Simulation summary

HSE gives PdNi₂Ir₃Sc₆ in Cmmm a computed band gap of 0.00 eV.

r²SCAN gives ScY₃O in Pm-3m a resistivity at 300 K of 78.1 μΩ cm.

GGA-PBEsol gives AlCoRhZr in F-43m (remark: not the ground state) a net moment of 0.21 μB per atom.

PBEsol+DMFT predicts that NbHf₂Sb in P4/mmm has a largest lasting moment of a d shell in the paramagnet of 0.081 μB, a largest instantaneous moment of a d shell of 1.701 μB and a mass enhancement of the quasiparticles of 1.051.

BLYP predicts that MgTe in F-43m (remark: doubtful: it includes the strain energy of another functional's geometry) has an energy relative to the R3m structure of -0.25 meV/atom.

r²SCAN gives ordered MgS₀.₂₅Se₀.₇₅ in Pm-3m (under uniaxial strain of -1.6% in the [110] direction) an energy relative to the unstrained cell of 2.008 meV/atom and a uniaxial stress, positive in tension of -2.031 GPa.

TPSS gives ordered Mg₀.₅Cd₀.₅S in P-4m2 (-1.2% (001) biaxial strain) a computed band gap of 2.23 eV.

r²SCAN predicts that ordered PbGe₀.₇₅Sn₀.₂₅ in R3m (remark: without LO-TO splitting) has a top optical phonon of 230 cm⁻¹.

HSE gives NbKO₃ in Amm2 ((001) plane strained biaxially by +2.4%, remaining dimensions unchanged) a computed smallest direct gap of 4.351 eV.

HSE predicts that B2 NiAl in Pm-3m (+6.75% shear strain between [001] and [110]) has a computed band gap of 0.00 eV. As measured, unstrained NiAl (CsCl structure, Pm-3m) has a band gap of 0 eV (metallic, no gap).

r²SCAN gives Ni₃Sc₂Y in P4/mmm an energy of formation of -0.42 eV per atom.

OFR2 predicts that CdAu₂GeTe₄ in I-42m (keeping the Au₂CdSiTe₄ lattice) has a density of states within about 0.2 eV of the Fermi level of 0.091 states/eV per atom.

HSE predicts that Cu₂SrTe₂ in I4/mmm (+2.4% [100] uniaxial strain, lateral dimensions fixed) has a lowest optical phonon at the zone centre (negative if imaginary) of 39.20 cm⁻¹.

GGA-PBEsol gives Ga7NAs6 in R3 (remark: doubtful: the gap is so narrow that the bands may be inverted) a mean electron mass of 0.02 electron masses.

r2SCAN0 gives In₂Sc₂Se₅S in Cm (keeping the Y₂In₂Se₅S lattice) a computed band gap of 2.01 eV.

GGA-PBEsol gives Sn₂Ge₂STe₃ in R3m (remark: doubtful: the gap is so narrow that the bands may be inverted) a hole mass (harmonic mean over directions) of 0.120 m_e.

GW (G0W0 from r2SCAN) predicts that Li4CuNBrCl in Imm2 (-0.5% biaxial strain in the (010) plane) has a computed band gap of 2.08 eV.

r²SCAN gives CaC₂N₂Se₂ in C2/c (+3.6% [010] uniaxial strain, lateral dimensions fixed) (remark: without LO-TO splitting) a top optical phonon of 2065 cm⁻¹.

HISS predicts that HfCdCu₂S₂Se₂ in Fmm2 has a computed band gap of 2.63 eV.

r²SCAN predicts that LaRu2GeP in I4mm (+2% biaxial strain in the (001) plane, other dimensions held) has a density of states within about 0.2 eV of the Fermi level of 0.411 states/eV per atom, an energy relative to the unstrained cell of 16.48 meV/atom and a mean in-plane stress, positive in tension of 7.068 GPa.

optB88-vdW predicts that Bi₂Cd₂RbCs in P4mm has a density of states within about 0.2 eV of the Fermi level of 0.148 states/eV per atom.

PET-OMat-S (machine-learned potential) predicts that Sn₂Co in I4/mcm has a volume of 18.6 Å³ per atom. As measured, it has a volume of 18.42 Å³/atom (diffraction).

LDA gives MoSTe in P-6m2 a lowest optical phonon at the zone centre (negative if imaginary) of 32.50 cm⁻¹.

HSE predicts that chalcopyrite BeGeN₂ (-0.8% (100) biaxial strain) has a computed band gap of 4.41 eV. In the lab, unstrained BeGeN2 (Pmc21) shows a band gap of 4.9 eV (powder, diffuse reflectance).

r²SCAN gives Zr4GaO2S in P-6m2 a density of 6.780 g/cm³, a mean distance to the nearest neighbour of 2.440 Å, a lattice constant a of 3.189 Å, a lattice constant c of 13.87 Å and a mean distance from the O site to its 6 nearest neighbours of 2.343 Å.

PET-MAD-S 1.6 (machine-learned potential) predicts that Sc₂Ge in P4/nmm has an energy of formation of -0.74 eV per atom.

LDA gives Rh₂IrYC in P4/mmm (remark: doubtful: it includes the strain energy of another functional's geometry) an energy of formation of -0.44 eV per atom.

LDA gives Cd3Hg2Se5 in I-4m2 (-2% uniaxial strain along [100]) an energy relative to the unstrained cell of 1.588 meV/atom and a uniaxial stress, positive in tension of -0.915 GPa.

N12 gives Ni₂TaSi₂ in I4/mmm a volume of 12.7 Å³ per atom.

r2SCAN+D3(BJ)-ATM gives Zr₃GeO₈ in I-42m (-1% (110) biaxial strain) a mean electronic relative permittivity of 4.785 and a long-wavelength refractive index (mean over directions) of 2.188.

GGA-PBEsol gives Co₅MnP in P4/mmm a lowest optical phonon at the zone centre (negative if imaginary) of 182.1 cm⁻¹.

OFR2 gives Ga₃InPSb₃ in Pmm2 a volume of 27.5 Å³ per atom.